PuIn3 [P4/mmm], +2.4% biaxial strain in the (001) plane, other dimensions held
functional: HSE
remark: not the ground state; doubtful: the result may have an error that comes from the set-up or the analysis
largest atomic spin magnetic moment: 4.993 μ_B

FeCoC [P2/m], spins up-up-down-down
functional: DFT-LDA
largest atomic spin magnetic moment: 0.860 μ_B
ΔE vs. the FM-start solution: 24.55 meV per Fe atom

La3FeInS7 [P63]
functional: HSE
remark: not the ground state
largest atomic spin magnetic moment: 3.512 μ_B

Mn2SnSe4 [I-42m]
functional: DFT-LDA
largest atomic spin magnetic moment: 3.567 μ_B
hole effective mass m_h* harmonically averaged over directions: 1.065 m_0

Rb2NaFeBr6 [Immm], spins up-up-down
functional: HSE
largest atomic spin magnetic moment: 4.012 μ_B
ΔE vs. the FM-start solution: -8.867 meV per Fe atom

FeB [Pnma], spins parallel
functional: MS1
largest atomic spin magnetic moment: 1.291 μ_B
experiment: FeB (Pnma): ordered moment = 1.1 μB (for Fe, 4 K, magnetisation)

K4NiO4 [C2/m], on the lattice of Rb4NiO4
functional: SCAN+rVV10
largest atomic spin magnetic moment: 0.966 μ_B

Fe [Fm-3m], +0.5% uniaxial strain along [111]
functional: r²SCAN
remark: doubtful
largest atomic spin magnetic moment: 2.940 μ_B
strain energy: 0.456 meV per atom
σ_uniaxial (tensile > 0): 0.973 GPa
experiment: unstrained Fe (γ (fcc), Fm-3m): ordered moment = 0.7 μB (for Fe, approximate, metastable γ-Fe at low temperature)

CdLa2MnO6 [R3], R3 order with 43% unlike pairs
functional: r²SCAN
largest atomic spin magnetic moment: 2.663 μ_B
E − E(R-3 ordering): 83.03 meV per atom

BaNi2HfO6 [R-3c]
functional: r²SCAN
largest atomic spin magnetic moment: 1.010 μ_B

MnAl2 [P4/mmm], spins parallel
functional: r²SCAN
remark: doubtful
largest atomic spin magnetic moment: 2.244 μ_B

Cs2RuF6 [Fm-3m]
functional: LAK
largest atomic spin magnetic moment: 1.601 μ_B